Simulation summary

CaIn2 (Cmcm), Pb substituting for In, under +1% of biaxial strain in the (10-10) plane, 6.25% Pb by PBEsol → mean density of states in a window of roughly ±0.4 eV centred on E$_F$ 0.232 states/eV per atom
Ti$_3$TaSi$_3$Ge (Pmm2) by r2SCAN+SOC → mean density of states in a window of roughly ±0.4 eV centred on E$_F$ 0.523 states/eV per atom
CaBGeP, (100) film, about 8 Å thick (on the ordered crystal's own axes), with Si for the outermost Ge by PBE → work function φ 3.73 eV
GeSiC2 (P-4m2), Ga substituting for Ge, 1 in 8 by PBE (remark: doubtful) → cell spin magnetic moment 0.305 μB, largest atomic spin magnetic moment 0.012 μB
LiSbS$_2$ (C2/c) by PET-OMat-S (machine-learned potential) → cell volume per atom 21.6 Å^3/atom
(100)-oriented Pb3SSeTe surface (I4mm, #107), 8.7 Å thick film by HSE06 → theoretical VBM–CBM gap 1.23 eV
AlGaNAs (R3m), (11-20) face, film 3.5 angstroms in thickness by PBEsol → mean NN distance 1.968 angstrom, z$_{max}$ − z$_{min}$ of the slab's atomic positions 2.863 angstrom, min. internuclear distance 1.801 angstrom
HgTiN2 (P3m1), (11-20) surface, 3.4 Å film by LDA → theoretical E$_g$^dir 1.655 eV
Ge2CO2 (I-4m2), sheet, 3 layers by r2SCAN+D3(BJ) → cleaving energy 0.47 J/m2
iron arsenide (FeAs$_2$) (Pnnm), substitutional rhodium on the iron site, substituted fraction x = 1/8 by PBEsol → substitution energy -0.34 eV
RuNiSi2 (Pmn21) by rVV10 (remark: doubtful: it includes the strain energy of another functional's geometry) → E$_{form}$ -0.46 eV per atom
Ga2AlP2Sb (P3m1), (11-20) surface, 6.1 Å film by PBE → EA 4.77 eV
tungsten molybdenum telluride (WMoTe$_4$) (C2/m) by rev-vdW-DF2 → E$_{form}$ -0.16 eV per atom
tungsten telluride (WTe$_2$) (Pmn2$_1$) by r²SCAN → mean density of states in a window of roughly ±0.4 eV centred on E$_F$ 0.224 states/eV per atom
chalcopyrite ZnSnP2 (I-42d), (110) surface, 6.0 Å film by PBEsol → ionization potential 5.18 eV; vs observed: ZnSnP2 (I-42d): ionisation energy 5.2 eV
platinum palladium silicide (Pt$_3$PdSi$_4$) (Pm) by WC → mean density of states in a window of roughly ±0.4 eV centred on E$_F$ 0.253 states/eV per atom
scandium tantalum boride (ScTaB$_2$) (Pmn2$_1$), (100) face, film 9.4 angstroms in thickness by revPBE → mean density of states in a window of roughly ±0.2 eV centred on E$_F$ 0.536 states/eV per atom
rock salt KF by r²SCAN (remark: doubtful: it includes the strain energy of another functional's geometry) → E$_{form}$ -2.94 eV per atom; vs observed: formation enthalpy -567 kJ/mol (298.15 K, National Bureau of Standards evaluated thermochemical data)
MgO (Fm-3m) by PBEsol → unit-cell edge length a 4.216 angstrom, mass per unit volume 3.571 g/cm^3, mean NN distance 2.108 angstrom, min. internuclear distance 2.108 angstrom; vs observed: a = 4.2 Å (fcc), density 3.6 g/cm³ (periclase, cubic)
Sn$_2$SeS$_3$, neutral sulfur on the selenium site in a sheet, supercell size: 36 atoms by PBE → ionization potential 6.53 eV
gray tin (Sn), (110) face, 14.1 Å film with H-terminated surfaces by PBE → work function φ 4.53 eV
RbCsAs$_2$O$_4$ (Pmc2$_1$) by HSE06@PBE → theoretical VBM–CBM gap 5.11 eV
BiSbSe$_2$Te (R3m), 2D sheet, 2-layer slab by SCAN → EA 4.81 eV
Cu2Sb (P4/nmm), Pb substituting for Sb, 25% Pb by PBEsol → mean density of states in a window of roughly ±0.4 eV centred on E$_F$ 0.301 states/eV per atom
Bi3Te2S (P-3m1) by PBE+D3(BJ) → unit-cell edge length a 4.315 angstrom, c-axis length 23.14 angstrom; vs observed: a = 4.316, c = 23.43 Å (X-ray diffraction)
zirconium titanium oxide (ZrTi$_3$O$_8$) (C222) by PBEsol → unit-cell edge length a 5.408 angstrom, unit-cell edge length b 9.877 angstrom, c-axis length 5.416 angstrom
InGaN2 (Pmc21), (010) surface, 11.7 Å film by PBE+D3 (remark: doubtful: it includes the strain energy of another functional's geometry) → surface energy γ 1.69 J/m2
indium gallium antimonide (In$_2$GaSb$_3$) (I-4m2), (100) face, film 9.2 angstroms in thickness by HSE06 → EA 3.82 eV
TaNbCo4 (F-43m), Hf substituting for Ta, 1 in 4 by SCAN → mean density of states in a window of roughly ±0.4 eV centred on E$_F$ 0.921 states/eV per atom, cell spin magnetic moment 22.99 μB, largest atomic spin magnetic moment 1.369 μB
AlF3 (Cmcm), neutral F vacancy (site 4 of 4), 24-atom cell by PBE+D3(BJ) → cell spin magnetic moment 1 μB, largest atomic spin magnetic moment 0.313 μB
SnO2 (I-4) by HSE06@PBE → theoretical E$_g$^dir 3.874 eV; vs observed: SnO2 (tetragonal, P42/mnm): band gap 3.6 eV
ZnGePAs (R3m), (11-20) face, film 3.9 angstroms in thickness by LDA (remark: doubtful: it includes the strain energy of another functional's geometry) → surface energy γ 0.72 J/m2